Simulation summary

formula	symmetry	case	measured	method	remark	result
Zn2Au5Mn	Pbam, #55	V(Au) (q = 0) (site 1 of 3), 32-atom cell, chemical potentials of the pure elements	-	r²SCAN+rVV10	doubtful: it includes the strain energy of another functional's geometry	ΔEf 0.77 eV
Ti4RuAlN2	P-6m2	Sb substituting for Ru, 1 in 4	-	HSE03	-	density of states within about 0.4 eV of the Fermi energy 0.400 states/eV per atom
SrO2	Immm	-	SrO2 (I4/mmm): volume 13.76 Å³/atom (diffraction)	MACE-MPA-0 (machine-learned potential)	-	volume 15.7 Å³ per atom
Mg4Cu2Zn	R-3m	-	-	r²SCAN+D3(BJ)-ATM	-	formation energy from the elements -0.02 eV atom⁻¹
hexagonal gallium(II) sulfide	-	Ru(Ga), site fraction 1/16	-	LDA	doubtful	total spin magnetic moment of the cell 0.047 μ_B; maximum site-projected spin moment 0.025 μ_B
WTa	P4/nmm, #129	-	-	PBEsol	-	volume 16.6 Å³ per atom
ordered Cd0.2Hg0.2Mg0.5Zn0.1Se	Pm, #6	-	-	r²SCAN50	doubtful	optical extinction coefficient at a wavelength of 589 nm 0.000
CdCu2SiS2Te2	Fmm2, #42	(110) surface, t_film = 8.6 Å	-	PBEsol	-	ionization energy 5.26 eV
AlB7P6As2	P3m1, #156	B(P) (q = 0) (site 1 of 6), 48-atom cell, chemical potentials of the pure elements	-	PET-OMAD-S (machine-learned potential)	-	ΔEf 3.03 eV
WNb2Zr2C5	Cm, #8	V(C) (q = 0) (site 2 of 5), supercell size: 30 atoms	-	r2SCAN	-	mean radial displacement of the defect's first coordination shell (positive outward) 0.121 Å; maximum atomic displacement in the host lattice 0.172 Å
Hf3V2Se9Te	P3m1	Bi substituting for V (next to 6 Se), 1 in 6	-	PET-OMat-S (machine-learned potential)	doubtful: it includes the strain energy of another functional's geometry	substitution energy E_sub 1.12 eV
CdCoOS	-	(100) film, about 11 Å thick (on the ordered crystal's own axes)	-	HSE06	-	density of states within about 0.2 eV of the Fermi energy 0.158 states/eV per atom; degree of spin polarisation around EF -3.54 %; maximum site-projected spin moment 2.487 μ_B
SnHgAg2Se2Te2	C2, #5	Pb(Ag), site fraction 1/8	-	vdW-DF-cx	doubtful: it includes the strain energy of another functional's geometry	substitution energy E_sub 0.02 eV
WIr3Co2	C2/m	(110) surface, 7.6 Å film	-	HSE06	-	net spin moment 0.82 μB per atom
ordered Hf0.8Zr0.2Se2	C2/m, #12	-	-	PET-OMAD-S+D3(BJ) (machine-learned potential)	-	bulk modulus K 43 GPa
ordered Ba0.5Ca0.5RhGe	P4mm, #99	Si(Ge) (site 2 of 2), site fraction 1/8	-	PBEsol	-	density of states within about 0.4 eV of the Fermi energy 0.533 states/eV per atom
Zn6BeS4Te3	Cm, #8	-	-	r2SCAN	-	calculated width of the largest electronic gap close to EF 1.524 eV; calculated highest occupied to lowest unoccupied eigenvalue gap 1.524 eV
rubidium hafnium chloride (Rb2HfCl6)	R-3, #148	(0001) surface, t_film = 11.6 Å	-	HSE06	doubtful: it includes the strain energy of another functional's geometry	surface energy σ 0.05 J m-2
TiCoSi	P-62m	Ni substituting for Co, 1 in 9	-	r2SCAN	-	a-axis length 5.982 Å; lattice constant c 3.700 Å; average distance from the dopant site to its 12 nearest neighbors 2.629 Å; relative change in volume per atom 0.190 %
Zn2AgPd8	Immm, #71	(010) surface, t_film = 10.3 Å	-	PBEsol	-	work function Φ 4.99 eV
monoclinic wolframite-type copper(II) tungstate	-	(010) surface, t_film = 16.6 Å	-	HSEsol	not the ground state; doubtful: it includes the strain energy of another functional's geometry	surface energy σ 1.07 J m-2
CuSc5S8	F-43m, #216	He(i) (q = 0), supercell size: 28 atoms	-	r²SCAN0	-	calculated width of the largest electronic gap close to EF 2.960 eV; calculated highest occupied to lowest unoccupied eigenvalue gap 2.960 eV
KBiS2	P-3m1	-	-	LAK	doubtful: it includes the strain energy of another functional's geometry	formation energy from the elements -0.92 eV atom⁻¹
Pt4Cu2Al9	P-1	Mn substituting for Cu, 1 in 4	-	r2SCAN	-	density of states within about 0.4 eV of the Fermi energy 0.238 states/eV per atom